## BAlPSb (R3m)
r²SCAN results
calculated lowest direct band-gap energy E_dir: 1.718 eV

## rocksaline MgMoN2, ε_[0001] = -1%, uniaxial
r²SCAN results
calculated lowest direct band-gap energy E_dir: 1.730 eV

## KPO3 (R3m)
GW (G₀W₀@PBE) results
calculated lowest direct band-gap energy E_dir: 6.633 eV

## ScAlN2 (P-4m2), at a pressure of 1.5 GPa
GGA-PBEsol results
calculated lowest direct band-gap energy E_dir: 2.846 eV

## rhombohedral KNbO3 (R3m)
AM05 results
calculated lowest direct band-gap energy E_dir: 2.949 eV

## Mg2CdHg4S7 (R3m)
HSE12s results
calculated lowest direct band-gap energy E_dir: 1.190 eV

## wurtzite ZnO (P63mc), +0.5% uniaxial strain along [1-100]
HISS results
calculated lowest direct band-gap energy E_dir: 3.467 eV
energy difference ΔE with respect to the unstrained lattice: 0.130 meV/atom
uniaxial stress (+ tensile, − compressive): 0.717 GPa
measured: unstrained ZnO (P63mc): band gap 3.2 eV (300 K)

## Na3InP2 (Ibam), ε_biax = -1% in the (001) plane
HSE results
calculated lowest direct band-gap energy E_dir: 1.560 eV
measured: unstrained Na3InP2 (P21/c): band gap 1.37 eV (powder, UV-Vis reflectance)